First-principles data

r²SCAN run on Mg2ScSbN4 [Pmn21] finished: cell volume per atom = 13.7 Å^3/atom
HSE06@PBE run on BeZnTe2 [P-4m2], ε_biax = -0.75% in the (001) plane finished: theoretical lowest direct band-gap energy E_dir = 2.758 eV
SevenNet-0 (machine-learned potential) run on CaCu5-type LaNi5 [P6/mmm] finished: E_f = -0.30 eV atom⁻¹ [experiment: formation enthalpy = -158.9 kJ/mol (298 K)]
PET-OMat-S (machine-learned potential) run on Sc8Ge4TeSe3 [R-3m] (remark: without LO-TO splitting) finished: highest-frequency Γ mode without LO–TO splitting = 270 cm-1
r²SCAN run on Hf4CP [I41md] finished: E_f = -0.77 eV atom⁻¹
SOGGA run on ordered CdS0.4Te0.6 [R-3m] (remark: doubtful: it includes the strain energy of another functional's geometry) finished: E_f = -0.30 eV atom⁻¹
MS-PBEl run on hexagonal tungsten monocarbide [P-6m2], ε_biax = -1.5% in the (11-20) plane finished: theoretical VBM–CBM gap = 0.00 eV [experiment: unstrained WC (P-6m2): band gap = 0 eV (a metal, no gap)]
MACE-MPA-0 (machine-learned potential) run on ordered BeS0.5Te0.5 [I-42d] finished: E_f = -0.61 eV atom⁻¹
r²SCAN run on Y2Mn3RuSi4 [P-4m2] finished: cell volume per atom = 16.0 Å^3/atom
r²SCAN-L run on Zr3Pd2Si4 [C2/m] finished: E_f = -0.75 eV atom⁻¹
LDA run on MnFe [Pm-3m] (remark: doubtful: it includes the strain energy of another functional's geometry) finished: E_f = 0.10 eV atom⁻¹
HSE06 run on C3S (Ca3SiO5) [I4/mcm] finished: theoretical VBM–CBM gap = 5.73 eV
GW (G0W0 from r²SCAN) run on Li2HgGeS2Se2 [Fmm2], at the lattice parameters of Li2HgSiS2Se2 finished: theoretical VBM–CBM gap = 2.58 eV
PBEsol run on Ag4Bi [C2/m] finished: E_f = 0.06 eV atom⁻¹
EAM (force field) run on gamma′-trinickel aluminide finished: compression modulus = 185 GPa [experiment: bulk modulus = 165 GPa (powder, energy-dispersive XRD in diamond anvil cell)]
DD-PBE0 run on magnesium metasilicate (MgSiO3) [P21/c], ε_biax = +2% in the (100) plane finished: theoretical lowest direct band-gap energy E_dir = 8.441 eV [experiment: unstrained MgSiO3 (enstatite, Pbca): band gap = 8.8 eV (300 K, normal-incidence specular reflectance)]
r²SCAN run on Sr2Pd3MgBi4 [P-4m2] finished: cell volume per atom = 26.3 Å^3/atom
OFR2 run on YGaGe [P63/mmc] finished: theoretical VBM–CBM gap = 0.00 eV
LDA run on ordered Si0.5Ge0.5 [I-4m2] finished: cell volume per atom = 16.3 Å^3/atom
PBEsol+DMFT run on WMnFeGa [F-43m] finished: maximum dynamically screened moment of a d shell in the paramagnetic state = 0.099 Bohr magnetons, maximum short-time (τ = 0) d-shell moment = 1.821 Bohr magnetons, quasi-particle mass in units of the bare band mass = 1.227
PBEsol+D3(BJ) run on SnCl2F [I4/mmm], 2 GPa finished: cell volume per atom = 27.6 Å^3/atom
PET-MAD-S 1.6 (machine-learned potential) run on MgAt2 [I-42d] (remark: doubtful: it relaxed to a cell whose proportions differ from the given one's by over 8%) finished: cell volume per atom = 43.9 Å^3/atom
PBEsol+DMFT run on NbMn8Ru3 [P3m1] finished: maximum dynamically screened moment of a d shell in the paramagnetic state = 0.488 Bohr magnetons, maximum short-time (τ = 0) d-shell moment = 2.094 Bohr magnetons, quasi-particle mass in units of the bare band mass = 1.462
HSE06+D3 run on PbZnTe2 [R3m], +2% biaxial (0001) strain at constant perpendicular cell length (remark: without LO-TO splitting) finished: highest-frequency Γ mode without LO–TO splitting = 205 cm-1
HSE06 run on NaCl-type gallium monotelluride, ε_[110] = +0.5%, uniaxial finished: D(E) averaged from about 0.2 eV below to about 0.2 eV above EF = 0.388 states/eV per atom, ⟨vF⟩ = 11.62 10⁵ m/s
HISS run on SiH2Br2 [C2/c], 2 GPa finished: theoretical lowest direct band-gap energy E_dir = 6.597 eV, harmonic mean of the directional hole effective masses = 1.810 mₑ
PBEsol run on In3GaTe3Se [Cm], ε_[010] = +0.75%, uniaxial finished: cell volume per atom = 27.0 Å^3/atom
AM05 run on NbRu2Al [P4/mmm], -1.5% biaxial strain in the (100) plane finished: theoretical VBM–CBM gap = 0.00 eV
r²SCAN run on TaWV2C4 [C2/m], at the lattice parameters of ZrWV2C4 finished: isotropic shear modulus μ (Hill approximation) = 187.7 GPa, Hill-averaged Young's modulus = 456.8 GPa, Poisson's ratio (Voigt–Reuss–Hill average) = 0.217, vL (polycrystal) = 7.069 km s⁻¹, aggregate shear-wave velocity VS = 4.250 km s⁻¹, Debye temperature ΘD from the average sound velocity = 643.6 K
PET-OMAD-S (machine-learned potential) run on TaCu3 [Fm-3m] finished: E_f = 0.08 eV atom⁻¹
PBEsol run on AuAl8 [I4/mmm], -1.5% biaxial strain in the (100) plane finished: D(E) averaged from about 0.2 eV below to about 0.2 eV above EF = 0.334 states/eV per atom, energy relative to the unstrained structure = 4.331 meV per atom, avg. in-plane stress (+ = tension) = -2.916 GPa
HSE06 run on Ca2Ag2GaSn3 [Cm], 0.5 GPa finished: D(E) averaged from about 0.2 eV below to about 0.2 eV above EF = 0.312 states/eV per atom